Computed values

At the r2SCAN+DMFT at 600 K with a fixed double counting level, Ta2MnFe3 (P6_3/mmc) (double counting: fixed, kelvin: 600) shows a DMFT magnetic-ion character of the band-edge states (lesser of the two edge values, 0 if there is no gap or a broad band defines it) of 0.00 %.

At the the study of doping limits (r2SCAN, against HSE06's band edges) level, ZrGe2O6 (P-31m) shows an n-type doping limit below the conduction band minimum of 0.83 eV and a p-type Fermi level limit above Ev of 1.48 eV.

At the r²SCAN level, a neutral In-site vacancy in Sc4Pd3In (Im-3m) (in the indium-rich limit) shows an E_f of 0.96 eV.

At the linear response in LDA level, Ni3Cu7 (C2/m) shows a maximum Stoner product Iχ_0 of 0.64.

According to r²SCAN, a neutral N-site vacancy in Hf2N (P4_2/mnm) (in the nitrogen-rich limit) has an E_f of 3.88 eV.

According to r²SCAN, the (10-11) LaGd2Ni9 surface (R-3m) has a WF of 3.01 eV.

At the r²SCAN level, CaNi6Zn6 (Immm) shows an E_form of -0.23 eV atom⁻¹.

According to r2SCAN+rVV10, Sc7Cu2Te2 (Imm2) has a modulus of elasticity in shear of 41 GPa and a Young's modulus of elasticity of 104 GPa.

According to r²SCAN, SrMg9Au2 (I4_1/amd) has a mass per unit volume of 4.26 g/cm^3, a ΔE vs. competing phases of 16 meV atom⁻¹, an E_coh of 2.31 eV atom⁻¹ and a D(EF) of 0.46 per eV per atom.

At the r²SCAN level, the (100) surface of HfWO4 (Cmmm) shows a WF of 4.41 eV.

According to r²SCAN, the (100) Tb4GaS3 surface (Pm-3m) has a molecular NH3 adsorption energy (DFT, r2SCAN) of -0.86 eV.

According to a hybrid's calculation of manganese's light (HSE06 ΔSCF on r2SCAN+U's structure, scaled to measurement), CaCN2 (R-3m) has a Mn²⁺ emission energy of 1.879 eV.

According to r2SCAN+rVV10, the (123) AgCuZnSnTe4 surface (I-4) has a surface energy of 0.49 J/m^2.

At the r²SCAN level, Ag2TeO3 (P2_1/c) shows a mass per unit volume of 7.09 g/cm^3, a ΔE vs. competing phases of 32 meV atom⁻¹ and an E_coh of 3.39 eV atom⁻¹.

At the HSE level, Sc16ZrGe15O56 (R-3m) shows a calculated electronic band gap of 5.48 eV.

At the GGA-PBEsol level, MnGa2 (P4/mmm) shows a magnetic moment per atom of 0.00 μB/atom.

According to r2SCAN+rVV10, cubic double perovskite Ba2MgWO6 has an average volume per atom of 13.2 Å^3/atom. When it is measured, the volume is 13.32 Å³/atom (diffraction).

At the HSE level, CaCdW2O8 (I-4) shows a calculated Eg^dir of 4.81 eV, a mass per unit volume of 6.97 g/cm^3 and a ΔE vs. competing phases of 20 meV atom⁻¹.

At the r²SCAN level, the (11-1) Y2Ir2Ga surface (C2/c) shows a WF of 3.39 eV.

According to r²SCAN, Rh2HfSn (I4/mmm) has an E_form of -0.84 eV atom⁻¹.

According to r2SCAN+rVV10, Bi3InS6 (P2_1/m) has a calculated Eg^dir of 1.46 eV.

At the r2SCAN+rVV10 level, Ti4C3 (C2/m) shows a calculated electronic band gap of 0.00 eV.

At the HSE level, Rb2SiTe5 (I4/mcm) shows a calculated electronic band gap of 1.32 eV.

According to r2SCAN+rVV10, Mg7Cd16Zn8WSe32 (P1) has a maximum magnetic moment on an individual atom of 2.00 μ_B, a magnetisation μ0M of 0.00 T and a min(E_non-FM) − EFM of -4 meV per magnetic atom.

According to r²SCAN, Hf3N (P6_3/mmc) has an E_form of -0.97 eV atom⁻¹.

At the TASK level, CaAl2O4 (P2_1/m) shows a calculated min. direct gap minus Eg (TASK mGGA) of 0.25 eV.

At the HSE06, as a correction to r2SCAN+rVV10 level, the (01-12) NdCoH6 surface (R-3m) (remark: 4f levels left out) shows a HSE06 ionization potential of 6.55 eV and an electron affinity χ calculated with HSE06 of 3.84 eV.

At the r2SCAN+rVV10 level, Sc5Sb3S (P6_3/mcm) shows a compression modulus of 88 GPa.

At the r²SCAN level, ordered Hf0.5Ti1.5As (I4mm) shows an E_form of -0.95 eV atom⁻¹.

At the r²SCAN level, Hf2CdN (Cmcm) shows a modulus of elasticity in shear of 87 GPa and a Young's modulus of elasticity of 218 GPa.

According to the study of a defect (r2SCAN+rVV10, against HSE06's band edges, with one trapped carrier's self-interaction removed), a Zn-on-Sc substitution in Ba3ScBi3 (Cmce) has a ΔHf of the defect at EF = E_VBM + Eg/2 in its most favorable growth limit of 0.41 eV.

According to r2SCAN+U, ZnNiGe2O6 (C2/c) has a maximum magnetic moment on an individual atom of 1.71 μ_B, a magnetisation μ0M of 0.00 T and a min(E_non-FM) − EFM of -2 meV per magnetic atom.